Calculated properties

trigonal Mg2PCl in #156, (11-20) facet, 7.9 Å thick film
functional: PBE
ionization energy: 5.0 eV

monoclinic ordered InSe0.5S0.5 in #6, freestanding sheet, number of layers: 2
functional: PBE+D3
mean electron mass: 0.18 m_e

SrH2, (111)-cut slab, thickness ≈ 10 Å, Cl substituted for the outermost H
functional: r²SCAN
ionization energy: 6.7 eV

monoclinic Na3Pb2 in #12
functional: PET-OMat-S (machine-learned potential)
energy of formation: -0.1 eV/atom

vacancy-ordered double perovskite Cs2PtBr6 in Fm-3m, (110) surface, 11.3 Å film
functional: HSE06@PBE
theoretical band gap: 2.4 eV
measured: bulk Cs2PtBr6 (Fm-3m): optical gap 1.88 eV (powder)

monoclinic Zr4Nb2SiCN4 in #8
functional: LDA
density of states within about 0.4 eV of the Fermi level: 0.458 states/eV per atom

Cu2Sb in P4/nmm
functional: vdW-DF2
density of states within about 0.2 eV of the Fermi level: 0.292 states/eV per atom

orthorhombic TiTaSi4 in #38, (010) facet, 7.1 Å thick film
functional: BLYP
density of states within about 0.2 eV of the Fermi level: 0.467 states/eV per atom

orthorhombic ordered In0.75Ga0.25P0.5As0.5 in #38, neutral As(In) (site 1 of 2), cell size N_atoms = 32
functional: PBEsol
theoretical gap between filled and empty levels: 0.000 eV

CdCl2, freestanding sheet
functional: r²SCAN
ionization energy: 8.4 eV

tetragonal RhCuAl4 in #97, (100) facet, 9.0 Å thick film
functional: revPBE
density of states within about 0.2 eV of the Fermi level: 0.383 states/eV per atom

In2GaAl5N8 in P3m1, neutral N vacancy (site 8 of 8), 48-atom cell, from the pure elements
functional: PET-OMat-S (machine-learned potential)
defect formation energy: 3.7 eV